Simulation summary

crystal & space group & case & theory & remark & volume [Å3/atom] & expt. \\
\hline
chalcostibite-type copper antimony diselenide & - & (010)-plane biaxial strain: -3% & PW91 & - & 23.9 & - \\
CdGa$_4$O$_8$Zn & F$\bar{4}$3m, No. 216 & - & MACE-MPA-0 (machine-learned potential) & - & 11.4 & - \\
wurtzite indium antimonide & - & - & PBE & - & 36.5 & InSb (F-43m): volume = 33.85 Å³/atom (diffraction) \\
B$_2$Mn$_2$TiV & Fmm2, No. 42 & - & PBEsol & - & 9.7 & - \\
Bi$_2$O$_6$Sr & P$\bar{3}$1m, No. 162 & -1.5% [0001] uniaxial strain & MACE-MPA-0 (machine-learned potential) & - & 16.6 & unstrained Bi2O6Sr (P-31m): volume = 15.77 Å³/atom (diffraction) \\
GeN$_4$Sn$_2$ & P2$_1$/m, No. 11 & - & PBE & - & 15.8 & - \\
LaLuRu$_6$Si$_4$ & P6/mmm, No. 191 & P = 3 GPa & PET-OMat-S (machine-learned potential) & - & 16.1 & - \\
O$_4$SiSn & Cmmm, No. 65 & (001)-plane biaxial strain: +3% & CHGNet 0.3.0 (machine-learned potential) & - & 10.5 & - \\
Hf$_2$O$_8$SiSn & I$\bar{4}$m2, No. 119 & +2.4% [110] uniaxial strain & PBE & - & 12.3 & - \\
Cr$_3$F$_{12}$NaRb$_2$ & R$\bar{3}$m, No. 166 & - & PBE+U & - & 16.5 & - \\
CdC6 & P6/mmm & - & PBE & doubtful & 18.9 & - \\
GeSc2Se2Te2 & R3m & +3% biaxial strain in the (0001) plane & rVV10 & - & 28.2 & - \\
As$_2$GaIn$_2$N & Imm2, No. 44 & (010)-plane biaxial strain: +2.4% & PET-OMat-S (machine-learned potential) & - & 23.1 & - \\
CLa$_3$Pb & Pm$\bar{3}$m, No. 221 & - & PBE & - & 28.8 & - \\
SrSnS3 & Pnma & +4.5% uniaxial strain along [100] & PBEsol & - & 22.5 & - \\
Sn2AlBiO6 & Fm-3m & at 6 GPa & r2SCAN & - & 12.2 & - \\
C$_5$Pb$_2$Si$_3$ & Cm, No. 8 & - & PET-OMat-S (machine-learned potential) & - & 13.3 & - \\
baddeleyite-type NOTa & - & - & PBEsol & - & 10.6 & volume = 10.66 Å³/atom (diffraction) \\
Fe2GeO & Cmmm & - & PBE+U & doubtful: it relaxed to a cell whose proportions differ from the given one's by over 8% & 15.5 & - \\
GeMoCS & P-6m2 & - & MACE-MPA-0 (machine-learned potential) & - & 14.6 & - \\
CuKN$_2$Ti & P$\bar{4}$m2, No. 115 & (001)-plane biaxial strain: +0.5% & LDA & - & 15.0 & - \\
MoAsBr & R3m & at 0.5 GPa & PBE+D3(BJ) & - & 19.6 & - \\
Cd$_3$SeTe$_3$Zn & R3m, No. 160 & - & PBEsol & - & 31.1 & - \\
AlAsIn$_2$P$_2$ & Imm2, No. 44 & -2% [010] uniaxial strain & PBEsol & - & 24.2 & - \\
GePtTa & P4/nmm, No. 129 & - & PET-MAD-S 1.6 (machine-learned potential) & - & 16.8 & - \\
FSbSe$_2$Sr & P4/nmm, No. 129 & (001)-plane biaxial strain: -2.4% & SevenNet-l3i5+D3(BJ) (machine-learned potential) & - & 23.1 & - \\
Au$_5$CuSn$_6$ & P$\bar{3}$m1, No. 164 & - & SevenNet-l3i5 (machine-learned potential) & - & 23.1 & - \\
NbO$_4$Ti & R$\bar{3}$m, No. 166 & - & PBEsol & - & 9.7 & - \\
perovskite lanthanum lutetium oxide & - & +3% [001] uniaxial strain & SCAN & - & 14.8 & - \\
BaBi$_2$CaGa$_2$ & P2/m, No. 10 & - & PET-MAD-S 1.6 (machine-learned potential) & - & 31.4 & - \\
cubic CoZrF6 & Fm-3m & - & RPBE & not the ground state & 17.4 & volume = 15.93 Å³/atom (diffraction) \\
HfO$_6$Si$_2$ & C2, No. 5 & - & PBE & - & 15.9 & - \\